Simulation summary

When hexagonal Au2MgSc (P6_3/mmc) is calculated with v2-sregTM, the near-Fermi-level density of states (DOS, window half-width ≈ 0.2 eV) is 0.649 states/eV per atom.
When triclinic HfInNb3Pt (P1) is calculated with HSE12s, the near-Fermi-level density of states (DOS, window half-width ≈ 0.4 eV) is 0.679 states/eV per atom.
We ran DFT (r2SCAN) on monoclinic ordered In0.25Ga0.75P0.25Sb0.75 (Cm) and found that its mass density is 6.516 g/cm³, its average nearest-neighbor distance is 2.709 angstrom, its a-axis lattice constant is 6.184 angstrom, its b lattice parameter is 5.514 angstrom, its cell parameter along the c axis is 10.77 angstrom and its angle between the a and c axes of the conventional cell is 91.14 degrees.
We ran r2SCAN+rVV10 on orthorhombic ordered Si0.5Ge0.5 (Fmmm) (-0.5% (001) biaxial strain) (remark: doubtful: the gap is so narrow that the bands may be crossed or inverted) and found that its calculated minimum direct energy gap is 0.336 eV.
We ran PET-OMat-S (machine-learned potential) on rhombohedral ordered Mg0.4Zn0.6S0.2Se0.8 (R3m) (remark: without LO-TO splitting) and found that its maximum zone-center phonon frequency (no LO-TO splitting) is 324 cm-1.
We ran PET-OMat-S+D3(BJ) (machine-learned potential) on Hg2Cd2Se2TeS (P1) (remark: without LO-TO splitting) and found that its maximum zone-center phonon frequency (no LO-TO splitting) is 258 cm-1.
When BaNiSi2 (R3m) is calculated with DFT-PBEsol, the E_f is -0.52 eV/atom.
We ran r2SCAN0 on Ge3As4 (P-43m) and found that its calculated minimum direct energy gap is 1.438 eV.
When Cs3Li3P2 (R-3m) is calculated with DFT (r2SCAN), the atomic volume is 32.2 Å³ per atom.
We ran hybrid DFT (HSE06) on tetragonal In2ZnZr (P4/mmm) (at 1.5 GPa) (remark: without LO-TO splitting) and found that its maximum zone-center phonon frequency (no LO-TO splitting) is 213 cm-1.
When monoclinic HSe2Y (P2_1/m) is calculated with PET-OMAD-S+D3(BJ) (machine-learned potential), the bulk modulus B is 32 GPa.
We ran DFT (r2SCAN) on hexagonal dinickel silicide (P-62m) and found that its E_f is -0.53 eV/atom. Measurements on Ni2Si (δ, orthorhombic, Pnma) find a formation enthalpy of -33.6 kcal/mol.
We ran hybrid DFT (HSE06) on Ca3YPt4Cd2 (C2) and found that its calculated band gap is 0.00 eV.
We ran hybrid DFT (HSE06) on orthorhombic IrNiPt2Ta2Zn2 (C222) and found that its min. optical phonon freq. at Γ (imag. as negative) is 70.35 cm-1.
We ran MVS on trigonal K3O9PTa2 (P-3m1) and found that its CBM effective mass is 0.60 mₑ.
When tetragonal ordered Ga0.4Al0.6N (I4/mmm) (at 8 GPa) is calculated with rMGGAC, the calculated minimum direct energy gap is 4.768 eV. Measurements on Ga0.4Al0.6N (alloy, wurtzite, P63mc) find a band gap of 4.72 eV (film, 295 K, optical transmission).